DFT results

RhAgCu (space group P3m1) by RPBE → DOS within ~0.2 eV of EF 0.859 states/eV per atom
Al₃P₂As (space group P3m1, #156), +0.75% uniaxial deformation along [1-100] by GGA-PBE → lattice parameter a 3.957 Å, cell parameter along the c axis 19.39 Å, ρ_calc 2.765 g/cm3, average nearest-neighbor distance 2.408 Å, minimum distance from As to its nearest neighbors 2.441 Å, distance from arsenic to the furthest atom in its first coordination sphere 2.483 Å
Cd₄ZnSe₅ (space group I-4m2, #119), -0.8% uniaxial deformation along [001] by HSEsol → computed lowest direct bandgap 1.486 eV
GaAlNAs (space group P3m1, #156) by PET-MAD-S 1.6 (machine-learned potential) → V/N 16.1 Å^3/atom
VNbO₄ (space group I-4m2, #119), -0.75% uniaxial deformation along [001] by GGA-PBE → V/N 12.3 Å^3/atom
Cd3BiPAs2 (space group P-6m2), on the lattice of Mg3BiPAs2 by GGA-PBEsol → computed band gap 0.00 eV
InAlN₂ (space group P3m1, #156), +3% uniaxial deformation along [0001] by GGA-PBE → V/N 13.5 Å^3/atom
TiPtS₄ (space group P-3m1, #164) by PBE+D3(BJ) → DOS within ~0.2 eV of EF 0.201 states/eV per atom, Voigt–Reuss–Hill shear modulus 35.96 GPa, VRH Young's modulus 86.61 GPa, stiffness matrix element C11 164.1 GPa, stiffness matrix element C12 44.54 GPa, stiffness matrix element C13 19.43 GPa
hexagonal CdSe by PBE+D4 (remark: doubtful: it includes the strain energy of another functional's geometry) → enthalpy of formation -0.55 eV/atom [observed: formation enthalpy -32.6 kcal/mol (300 K)]
Nb₂Re₂Se₇Te (space group Pm, #6), ε_biax = +3% in the (001) plane by PBE+D3(BJ) → V/N 21.6 Å^3/atom
hcp Re (space group P6₃/mmc, #194), under an applied pressure of 5 GPa by optB88-vdW → V/N 14.8 Å^3/atom [observed: Re (P63/mmc) at ambient pressure: volume 14.71 Å³/atom (diffraction)]
Mg₃ZnSi₂O₈ (space group R-3m, #166) by GGA-PBEsol (remark: doubtful: it includes the strain energy of another functional's geometry) → enthalpy of formation -2.63 eV/atom
rock-salt TiN (space group Fm-3m), +1% uniaxial strain along [110] by GGA-PBE → V/N 9.7 Å^3/atom [observed: unstrained TiN (Fm-3m): volume 9.51 Å³/atom (diffraction)]
tetragonal ZrO₂, under an applied pressure of 4 GPa by GGA-PBE → lattice parameter a 3.602 Å, cell parameter along the c axis 5.217 Å, ρ_calc 6.046 g/cm3, average nearest-neighbor distance 2.079 Å, minimum distance from O to its nearest neighbors 2.079 Å, distance from oxygen to the furthest atom in its first coordination sphere 2.079 Å [observed: ZrO2 (tetragonal, P42/nmc) at ambient pressure: a = 5.11 Å (face-centred fluorite-type cell), density 6.1 g/cm³]
γ-InSe (space group R3m, #160) by HSE06@PBE → computed lowest direct bandgap 0.860 eV [observed: smallest direct gap 1.35 eV (rhombohedral)]
InGa3Se3S (space group P3m1) by PBE+D4 → CBM effective mass 0.12 mₑ
CaZrFe4 (space group F-43m) by MACE-MPA-0 (machine-learned potential) → compression modulus 110 GPa
Zn6SeS2Te3 (space group P31m) by r2SCAN+SOC → V/N 24.5 Å^3/atom
Sn₅S₄Se₆ (space group P-3m1, #164) by HSE → computed band gap 1.05 eV [observed: SnS0.8Se1.2 (alloy, P-3m1): band gap 1.53 eV (300 K, piezoreflectance)]
ZrNbO₄ (space group P-4m2, #115) by GGA-PBEsol → lattice parameter a 3.559 Å, cell parameter along the c axis 5.060 Å, ρ_calc 6.430 g/cm3, average nearest-neighbor distance 2.058 Å
Al₂PSb (space group R3m, #160) by HSE03 → computed band gap 0.95 eV
pyrite-type PdS₂ (space group Pa-3, #205) by r2SCAN+SOC → V/N 17.3 Å^3/atom [observed: PdS2 (Pbca): volume 18.99 Å³/atom (diffraction)]
V₂CN (space group P4/mmm, #123), ε_biax = -0.8% in the (110) plane by LDA (remark: without LO-TO splitting) → highest optical phonon frequency at Γ 657 1/cm
Rb2Mn2Sb2O7 (space group Imm2) by PBE+U → magnetization M 0.61 μB/atom
Ba₂ZrTiO₆ (space group Pmm2, #25), ε_biax = -2.25% in the (001) plane by GLLB-SC → CBM effective mass 1.06 mₑ
HgSe (space group P3₂21, #154) by GW (G0W0@PBE) → computed band gap 1.86 eV [observed: HgSe (F-43m): band gap 0.0 eV (zero-gap material)]
chalcopyrite BeSiAs2 (space group I-42d) by GGA-PBE (remark: doubtful) → total (electronic + ionic) dielectric constant 11.8
Na₄AgCoO₄ (space group Pmn2₁, #31) by r²SCAN → magnetization M 0.00 μB/atom
GeSi₃ (space group Cm, #8) by SevenNet-0 (machine-learned potential) → enthalpy of formation -0.01 eV/atom
In₄P₃As (space group Amm2, #38) by WC → V/N 25.9 Å^3/atom
In₄Ga₄P₅As₃ (space group Cm, #8), +0.8% uniaxial deformation along [010] by GGA-PBE (remark: doubtful: the gap is so narrow that the bands may be inverted) → directionally averaged hole effective mass (harmonic mean) 0.063 mₑ
Ba₂LaSbO₆ (space group R-3, #148), ε_biax = -1% in the (0001) plane by r²SCAN → computed lowest direct bandgap 5.010 eV